Ca2Mg4AsN3 (space group Cm)
functional: HSEsol
computed largest Eg near the Fermi energy: 0.701 eV
computed highest occupied to lowest unoccupied eigenvalue gap: 0.701 eV

galena (lead sulfide) (space group Fm-3m), neutral Pb vacancy, 32-atom simulation cell
functional: DFT-LDA
computed largest Eg near the Fermi energy: 0.292 eV
computed highest occupied to lowest unoccupied eigenvalue gap: 0.000 eV
experiment: undoped PbS (cubic, Fm-3m): band gap = 0.41 eV (298 K)

Mg2GeSiN4 (space group I-4)
functional: HSE06@PBE
computed largest Eg near the Fermi energy: 4.814 eV
computed highest occupied to lowest unoccupied eigenvalue gap: 4.814 eV

GeSb2S4 (space group R3m), B substituting for Ge, 1 in 4
functional: DFT-LDA
computed largest Eg near the Fermi energy: 0.237 eV
computed highest occupied to lowest unoccupied eigenvalue gap: 0.000 eV

Mg5Zn2O7 (space group C2/m), neutral O vacancy (next to 4 Mg and 2 Zn), 56-atom simulation cell
functional: PBE0@PBE
computed largest Eg near the Fermi energy: 4.101 eV
computed highest occupied to lowest unoccupied eigenvalue gap: 4.101 eV

Cd2SSe (space group Pm), neutral S-on-Se antisite (site 4 of 4), 32-atom simulation cell
functional: DFT (PBE)
computed largest Eg near the Fermi energy: 0.754 eV
computed highest occupied to lowest unoccupied eigenvalue gap: 0.754 eV

CdSnF6 (space group R-3), neutral Sn interstitial, 32-atom simulation cell
functional: PBE0@PBE
computed largest Eg near the Fermi energy: 3.699 eV
computed highest occupied to lowest unoccupied eigenvalue gap: 3.699 eV

Mg3CdZn2O6 (space group P3m1)
functional: DFT (PBE)
computed largest Eg near the Fermi energy: 1.147 eV
computed highest occupied to lowest unoccupied eigenvalue gap: 1.147 eV

Ge2SSe3 (space group C2), neutral Se interstitial, 48-atom cell
functional: PW91
computed largest Eg near the Fermi energy: 1.688 eV
computed highest occupied to lowest unoccupied eigenvalue gap: 1.688 eV

GeSi3 (space group P3m1)
functional: MS2
computed largest Eg near the Fermi energy: 0.832 eV
computed highest occupied to lowest unoccupied eigenvalue gap: 0.832 eV

Ga3Al2As5 (space group Cm), P-on-As substitution (site 5 of 5), on 1 of 15 sublattice sites
functional: HSE06@PBE
computed largest Eg near the Fermi energy: 1.904 eV
computed highest occupied to lowest unoccupied eigenvalue gap: 1.904 eV
experiment: Al0.40Ga0.60As (alloy, F-43m): band gap = 1.92 eV (film, 296 K, band-edge photoluminescence peak energy, composition by AES)

GeSi2N4 (space group I-42d)
functional: hybrid DFT (HSE06)
computed largest Eg near the Fermi energy: 4.666 eV
computed highest occupied to lowest unoccupied eigenvalue gap: 4.666 eV

Ga2AlN3 (space group P3m1), C substituting for N (site 1 of 6), 1 in 24
functional: DFT (PBE)
computed largest Eg near the Fermi energy: 2.096 eV
computed highest occupied to lowest unoccupied eigenvalue gap: 0.000 eV
experiment: Ga2AlN3 (alloy, P63mc): band gap = 4.09 eV (film, photoluminescence peak)

Ga5AlN6 (space group P3m1), P-on-N substitution (site 2 of 6), on 1 of 24 sublattice sites
functional: DFT (PBEsol)
computed largest Eg near the Fermi energy: 1.161 eV
computed highest occupied to lowest unoccupied eigenvalue gap: 1.161 eV

Ga8Se5S3 (space group Cm), neutral Se vacancy (site 2 of 5), 32-atom simulation cell
functional: PBE0@PBE
computed largest Eg near the Fermi energy: 1.456 eV
computed highest occupied to lowest unoccupied eigenvalue gap: 1.456 eV

PbMgSSe (space group R3m), Ga-on-Pb substitution, on 1 of 7 sublattice sites
functional: DFT (PBEsol)
computed largest Eg near the Fermi energy: 0.463 eV
computed highest occupied to lowest unoccupied eigenvalue gap: 0.000 eV